Simulation summary

Q: What does r2SCAN, at 300 K with vibrations give for beryllium aluminium oxide (BeAl2O4) (Pnma, orthorhombic)?
A: The mean atomic volume at T = 300 K (r²SCAN, lattice vibrations included) is 8.23 Å³/atom.
Experiment gives it a volume of 8.12 Å³/atom (298 K, diffraction).

Q: What does r2SCAN+rVV10, at 300 K with vibrations give for Cu2MgSiS4 (Pmn21)?
A: The mean atomic volume at T = 300 K (r²SCAN, lattice vibrations included) is 18.64 Å³/atom.
Measurements on Cu2MgSiS4 (Pmn21) find a volume of 18.83 Å³/atom (293 K, diffraction).

Q: What does r2SCAN, at 300 K with vibrations give for Sc5Co4Ag (P4/mmm, tetragonal)?
A: The mean atomic volume at T = 300 K (r²SCAN, lattice vibrations included) is 16.62 Å³/atom.

Q: What does r2SCAN, at 300 K with vibrations give for strontium metasilicate (SrSiO3) (Pm-3m, cubic)?
A: The mean atomic volume at T = 300 K (r²SCAN, lattice vibrations included) is 9.94 Å³/atom.
In experiments on SrSiO3 (C2/c), the volume is 14.87 Å³/atom (293 K, diffraction).